- Sr3Pt2O7 (strontium platinum oxide) [C2/m]: PBEsol average volume per atom 13.4 A^3/atom
- ordered SnS1.5Se0.5 [Imm2]: r2SCAN distance from Sn to its farthest first-shell neighbor 2.700 Å
- MgZn2O3 (magnesium zinc oxide) [Cmc2_1], (001) in-plane biaxial strain of +3%, no out-of-plane cell relaxation: PBE+D3(BJ) CBM effective mass 0.22 m0
- ordered Ta0.25Nb0.75C [P-6m2]: PBEsol density 8.153 g/cc, mean nearest-neighbor separation 2.132 Å, unit cell dimension a 3.692 Å, unit cell dimension c 8.758 Å, mean C-site bond distance (CN = 4) 2.145 Å
- hcp Ag [P63/mmc], -1% uniaxial strain along [0001]: LDA lowest zone-center optical phonon frequency (negative if imaginary) 79.24 cm-1
- KLiTaNbO6 [R3]: SevenNet-l3i5+D3(BJ) (machine-learned potential) average volume per atom 12.6 A^3/atom
- PbSnSSe [Pmm2]: SevenNet-l3i5 (machine-learned potential) (remark: without LO-TO splitting) highest-frequency Γ mode without LO–TO splitting 163 cm-1
- Mo3AlC2 (molybdenum aluminum carbide) [P6_3/mmc], (0001) in-plane biaxial strain of -1.2%: r2SCAN average volume per atom 12.3 A^3/atom
- ordered GeS0.5Se0.5 [Pmn2_1]: r²SCAN+rVV10 directionally averaged hole effective mass (harmonic mean) 0.355 m0
- ceria (cerium dioxide) [Fm-3m]: MACE-MPA-0 (machine-learned potential) average volume per atom 13.6 A^3/atom [experiment: volume = 13.20 Å³/atom (diffraction)]
- Pb2SnSeTe2 [Imm2], +1.6% biaxial strain in the (010) plane: r2SCAN average volume per atom 33.4 A^3/atom
- ordered Sn0.3Si0.7 [R3m], (0001) in-plane biaxial strain of -3%, no out-of-plane cell relaxation: PBEsol calculated band gap 0.00 eV
- monoclinic aluminium niobate [C2/m], (001) in-plane biaxial strain of -4.5%, no out-of-plane cell relaxation: r²SCAN+rVV10 E_strain 78.48 meV/atom, mean biaxial stress (tension positive) -26.28 GPa
- BaYMn2O5 [P4/mmm], +2.4% uniaxial strain along [001]: RPBE (remark: not the ground state) total magnetic moment per atom 0.91 μB per atom [experiment: unstrained BaYMn2O5 (P4/nmm): saturation moment per atom = 0.1056 μB (powder, magnetization)]
- BiSbSTe2 [R3m], (0001) in-plane biaxial strain of +1%: PBE+D3(BJ) unit cell dimension a 4.239 Å, unit cell dimension c 28.60 Å, density 6.919 g/cc, mean nearest-neighbor separation 2.936 Å, shortest bond length from Bi to its first coordination sphere 3.034 Å, distance from Bi to its farthest first-shell neighbor 3.284 Å
- ordered Sc0.5Al0.5N [P3m1]: PBE0 calculated band gap 5.25 eV